rhombohedral Zn2STe in R3m, [0001] axis strained uniaxially by +2.25% by MACE-MPA-0 (machine-learned potential) -> V/N 25.0 Å^3/atom
trigonal Si6GeC5 in P31m, [11-20] axis strained uniaxially by -1.5% by PBE -> reciprocal of the direction-averaged inverse hole effective mass 0.541 m_0, E_strained − E_unstrained 3.367 meV per atom, uniaxial stress σ (positive in tension) -5.784 GPa
monoclinic HfTiO4 in Pc, [010] axis strained uniaxially by +3.6% by GLLB-SC -> computed min. direct gap 5.053 eV
Li2AgAl in Fm-3m by LDA -> elastic constant C44 59.97 GPa, Poisson's ratio (Voigt–Reuss–Hill average) 0.302
tetragonal Zn2SeTe in P-4m2, [110] axis strained uniaxially by -1% by PBE -> V/N 26.4 Å^3/atom
In4Ga4Se6TeS in Amm2 by PBE -> mean density of states in a window of roughly ±0.4 eV centred on E_F 0.053 states/eV per atom
NiO in R-3m, +3% biaxial strain in the (0001) plane by AM05+U -> computed electronic band gap 2.91 eV [lab value: unstrained NiO (R-3m): band gap = 3.5 eV (4 K, optical reflectivity)]
hexagonal TiSiC2 in P6_3mc by revPBE (remark: doubtful: it includes the strain energy of another functional's geometry) -> ΔH_f -0.13 eV/atom
ZrPtS2Se2, sheet, isotropic in-plane strain of +1.5% by PBEsol -> frequency of the lowest Γ-point optical mode (negative values denote imaginary frequencies) 71.84 cm-1
orthorhombic Mg3Zr2O7 in Cmc2_1 by MACE-MPA-0 (machine-learned potential) -> V/N 11.9 Å^3/atom
CsCl-type RuSi in Pm-3m by PBE -> ΔH_f -0.63 eV/atom [lab value: RuSi (phase not stated): formation enthalpy = -15.9 kcal/mol (298 K)]
HfGeSi4N8 in I-4, -3% biaxial strain in the (001) plane by PBE -> unit-cell edge length a 6.565 Å, unit cell dimension c 6.982 Å, crystal density 5.248 g cm⁻³, average distance from each atom to its closest neighbor 1.768 Å, smallest first-neighbour distance of hafnium 1.997 Å, distance from Hf to its farthest first-shell neighbor 1.997 Å
monoclinic Hf2ZrGeSi2N8 in C2, +2% strain along [010], no Poisson relaxation by PBEsol (remark: doubtful) -> reciprocal of the direction-averaged inverse hole effective mass 1.444 m_0
cubic NaPb in Pm-3m by PBEsol -> V/N 27.1 Å^3/atom [lab value: NaPb (I41/acd): volume = 31.04 Å³/atom (diffraction)]
monoclinic ScTaCl8 in P2 by LDA -> V/N 23.3 Å^3/atom
hexagonal HfCo6Ge4Si2 in P-6m2, biaxially strained by -2% in the (11-20) plane by r²SCAN -> unit-cell edge length a 4.903 Å, unit cell dimension c 7.431 Å, crystal density 9.278 g cm⁻³, average distance from each atom to its closest neighbor 2.348 Å, smallest first-neighbour distance of silicon 2.309 Å, distance from Si to its farthest first-shell neighbor 2.344 Å